W3MoO12 (Pmmm) (-1% uniaxial strain along [100]) was studied in DFT-PBE, where its volume equals 14 Å³ per atom.

Within DFT-PBE, CoFe (P-1) is found to have a volume of 11 Å³ per atom. As measured, CoFe (Pm-3m) has a volume of 11.66 Å³/atom (diffraction).

Within SCAN, B2 cesium bromide is found to have a volume of 40 Å³ per atom.

Within DFT-PBEsol, tetragonal KAgO (I4/mmm) is found to have a volume of 22 Å³ per atom. In experiments on it, the volume is 22.40 Å³/atom (diffraction).

Within DFT-PBE, orthorhombic Fe₂Pt₃Ni₃ (Cmmm) is found to have a volume of 13 Å³ per atom.

Within DFT-PBE, cubic ordered In₀.₂₅Al₀.₇₅As (P4̄3m) is found to have a volume of 25 Å³ per atom.

Within WC, trigonal AuCuBr₂ (P3m1) is found to have a volume of 25 Å³ per atom.

Within PET-OMat-S (machine-learned potential), orthorhombic Ti₂N₂O (Cmc2₁) is found to have a volume of 17 Å³ per atom.